First-principles data

Task: estimate the Stillinger-Weber (force field) result for Hg₅S₃Te₂ (space group No. 160).
Answer: shear modulus (Hill average) 16.62 GPa, Young's modulus (Hill average) 45.16 GPa, elastic constant C11 71.48 GPa, elastic constant C12 42.10 GPa, elastic constant C13 41.28 GPa and elastic constant C33 87.16 GPa

Q: What does PET-MAD-S 1.6+D3(BJ) (machine-learned potential) give for cubic gallium antimonide (on the lattice of AlSb)?
A: The shear modulus (Hill average) is 28.40 GPa, the Young's modulus (Hill average) is 70.49 GPa, the elastic constant C11 is 71.09 GPa, the elastic constant C12 is 32.48 GPa, the elastic constant C44 is 36.79 GPa and the Poisson's ratio (Hill average) is 0.241.
Experimentally, unstrained GaSb (F-43m) has a shear modulus of 34 GPa (polycrystal, 298 K) and a Young's modulus of 85 GPa (polycrystal, 298 K). Experimentally, unstrained GaSb (cubic, F-43m) has a C11 of 88.5 GPa (298 K) and a C12 of 40.33 GPa (single crystal, 298 K). Experimentally, unstrained GaSb (zinc blende, F-43m) has a C44 of 43.2 GPa (300 K). Experimentally, unstrained GaSb (zincblende, F-43m) has a Poisson's ratio of 0.31.

Task: estimate the PET-OMat-S (machine-learned potential) result for TiTa2Nb2N5 (space group R-3m).
Answer: shear modulus (Hill average) 87.19 GPa, Young's modulus (Hill average) 236.9 GPa, elastic constant C11 390.2 GPa, elastic constant C12 178.7 GPa, elastic constant C13 258.0 GPa and elastic constant C33 350.0 GPa

Task: estimate the DFT (PBEsol) result for fcc copper (remark: doubtful).
Answer: shear modulus (Hill average) 61.58 GPa, Young's modulus (Hill average) 165.8 GPa, elastic constant C11 221.7 GPa, elastic constant C12 158.7 GPa, elastic constant C44 96.29 GPa and Poisson's ratio (Hill average) 0.346
When it is measured, the shear modulus is 47 GPa (298 K), the Young's modulus is 124 GPa (fcc), the C11 is 168 GPa (fcc, single crystal), the C12 is 121.4 GPa (A1, single crystal, 298 K, adiabatic), the C44 is 75.3 GPa (fcc) and the Poisson's ratio is 0.35 (fcc, 293 K).

Task: estimate the PET-OMAD-S (machine-learned potential) result for InGa₂As₂Bi (space group No. 156).
Answer: shear modulus (Hill average) 23.72 GPa, Young's modulus (Hill average) 61.46 GPa, elastic constant C11 84.61 GPa, elastic constant C12 34.20 GPa, elastic constant C13 29.42 GPa and elastic constant C33 96.12 GPa

Q: What does MACE-MPA-0 (machine-learned potential) give for RuCo₂IrSi₄ (space group No. 6)?
A: The shear modulus (Hill average) is 94.77 GPa and the Young's modulus (Hill average) is 243.1 GPa.

Task: estimate the PET-OMAD-S+D3(BJ) (machine-learned potential) result for wurtzite indium antimonide.
Answer: shear modulus (Hill average) 18.08 GPa, Young's modulus (Hill average) 47.44 GPa, elastic constant C11 67.42 GPa, elastic constant C12 32.38 GPa, elastic constant C13 25.54 GPa and elastic constant C33 77.15 GPa
When InSb (zincblende, F-43m) is measured, the shear modulus is 24.2 GPa (isotropic polycrystal average) and the Young's modulus is 61.9 GPa (isotropic polycrystal average).

Q: What does MACE-MPA-0 (machine-learned potential) give for Ga₄CuRu (space group No. 47)?
A: The shear modulus (Hill average) is 39.51 GPa and the Young's modulus (Hill average) is 103.7 GPa.

Q: What does DFT (PBE) give for hexagonal zinc selenide?
A: The shear modulus (Hill average) is 26.86 GPa, the Young's modulus (Hill average) is 69.60 GPa, the elastic constant C11 is 94.78 GPa, the elastic constant C12 is 42.21 GPa and the elastic constant C13 is 31.29 GPa.
When ZnSe (F-43m) is measured, the shear modulus is 29.1 GPa and the Young's modulus is 69 GPa.

Q: What does MACE-MPA-0 (machine-learned potential) give for Ni₃Co₂Si₁₀ (space group No. 166)?
A: The shear modulus (Hill average) is 60.20 GPa, the Young's modulus (Hill average) is 162.4 GPa, the elastic constant C11 is 272.0 GPa, the elastic constant C12 is 139.3 GPa, the elastic constant C13 is 125.5 GPa and the elastic constant C33 is 284.3 GPa.

Task: estimate the DFT-LDA result for ilmenite-type magnesium metastannate (space group No. 148).
Answer: shear modulus (Hill average) 85.58 GPa, Young's modulus (Hill average) 217.3 GPa, elastic constant C11 307.4 GPa, elastic constant C12 124.1 GPa and elastic constant C13 82.92 GPa

Task: estimate the MACE-MPA-0 (machine-learned potential) result for PtCoFe₂ (space group No. 99).
Answer: shear modulus (Hill average) 77.72 GPa, Young's modulus (Hill average) 206.1 GPa, elastic constant C11 307.2 GPa, elastic constant C12 98.83 GPa, elastic constant C13 179.5 GPa and elastic constant C33 244.5 GPa